Calculated properties

formula & symmetry & system & lab value & method & remark & result \\
\hline
4H-InAs & P63mc & - & InAs (zinc blende, F-43m): cohesive energy = 549 kJ/mol; InAs (zincblende, F-43m): density = 5.667 g/cm³ & r²SCAN+rVV10 & - & density 5.60 g/cm³; energy above competing phases -270 meV/atom; cohesive energy 3.21 eV/atom \\
Tl2Ti4O9 & C2/m & - & volume = 13.78 Å³/atom (diffraction) & r²SCAN+rVV10 & - & volume 13.7 Å³/atom \\
Ge20Sb3I4 & Pm-3n & - & - & r²SCAN+rVV10 & - & shear modulus 43 GPa; Young's modulus 106 GPa \\
HfGeO4 & P2/c & - & - & DFT-r2SCAN & - & net moment 0.00 μB/atom \\
Sc5Ni3 & Pnma & - & - & DFT-r2SCAN & - & net moment 0.00 μB/atom \\
BaTi3O7 & C2/c & - & - & DFT-r2SCAN & - & net moment 0.00 μB/atom \\
Ag2ZnSiS4 & I-4 & face: (0 0 1) & - & r²SCAN+rVV10 & - & surface energy of the lowest termination of (001) 0.59 J/m²; work function of the lowest termination of (001) 5.97 eV \\
Co3Be2Si(10-11) slab & P-3m1 & spin-unpolarized & - & DFT-r2SCAN & - & work function 4.69 eV \\
Ga2Te3(010) slab & Cc & - & - & r²SCAN+rVV10 & - & ionization energy 5.09 eV \\
Al5C3N & P63/mmc & neutral N vacancy, N-rich & - & DFT-r2SCAN & - & defect formation energy 5.01 eV \\
YNb2Pd9 & I4/mmm & - & - & DFT-r2SCAN & - & density 10.67 g/cm³; energy above competing phases 29 meV/atom; cohesive energy 5.05 eV/atom; states at Fermi level 0.31 per eV per atom \\
Mg2IrGe & P6_3/mmc & - & - & DFT-r2SCAN & - & density 7.54 g/cm³; energy above competing phases -76 meV/atom; cohesive energy 4.13 eV/atom; states at Fermi level 0.26 per eV per atom \\
Li2Mo6Se3S3 & P-3 & - & - & r²SCAN+rVV10 & - & shear modulus 19 GPa; Young's modulus 49 GPa \\
Zn2Ga2S5 & P1 & (112) surface & - & DFT-r2SCAN & - & surface energy 0.59 J/m2 \\
MgTe2 & P-3m1 & - & - & rev-vdW-DF2 & - & density 5.40 g/cm³; energy above competing phases 276 meV/atom; states at Fermi level 0.59 per eV per atom \\
Bi2Si2O7 & Aea2 & F on O's site & - & the study of a defect in HSE06 (with r²SCAN's lattice and size correction) & - & dopant donor level below the conduction-band bottom, by HSE06 0.96 eV; defect's acceptor level by HSE06, above the valence-band top 3.55 eV; defect's deepest level by HSE06, from the nearer band edge 0.96 eV \\
Ta4Se9 & P3m1 & spin-unpolarized & - & r²SCAN+D4 & - & density 7.14 g/cm³; states at Fermi level 0.633 per eV per atom \\
LaAlN2(10-10) slab & P3_121 & - & - & r²SCAN+rVV10 & - & surface energy 2.05 J/m2 \\
SnGeO2F4 & P-1 & - & - & DFT-HSE06 & - & theoretical band gap 4.16 eV \\
CaDy2O4 & Fd-3m & - & - & r²SCAN+rVV10 & - & mean electron mass 0.48 m_e \\
Ti11Ta7Sn9C12 & P31m & - & - & DFT-r2SCAN & - & energy of formation -0.71 eV/atom \\
Cs2AuH2 & I4/mmm & (103) surface & - & r²SCAN+rVV10 & - & surface energy 0.24 J/m2 \\
FeVSi2O6(110) slab & P2_1/c & on: cation & - & r²SCAN+U & - & adsorption energy of CO on a metal or metalloid ion -1.26 eV; adsorption energy of H2O on a metal or metalloid ion -1.21 eV; adsorption energy of CO on a metal or metalloid ion less that of H2O -0.05 eV \\
SmCoGe2(001) slab & Cmcm & spin-unpolarized & - & DFT-r2SCAN & - & surface energy 1.25 J/m2 \\
ZnGa2TeS3 & P1 & (10-1) surface & - & DFT-r2SCAN & may be polar & surface energy 0.49 J/m2 \\
tusionite (MnSn(BO3)2) & - & - & - & r²SCAN+U & - & bulk modulus 153 GPa \\
Ca2As2O7 & C2/c & (110) surface & - & DFT-r2SCAN & - & surface energy 0.67 J/m2 \\
Sc3AsSe3 & Pm-3m & - & - & r²SCAN+rVV10 & - & energy of formation -1.77 eV/atom \\
ScZr23N32 & Pm & - & - & DFT-r2SCAN & - & shear modulus 95 GPa; Young's modulus 247 GPa \\
PtAu2 & P-3m1 & - & - & DFT-r2SCAN & - & bulk modulus 191 GPa \\
tetradymite Bi2Te2S & - & H at an interstitial site & - & the study of a defect (r²SCAN+rVV10, against HSE06's band edges) & - & defect's formation energy in mid-gap, under the growth that favours it 1.39 eV \\
Li6Mg6In6Te17Se & P1 & - & - & DFT-HSE06 & - & theoretical band gap 2.41 eV \\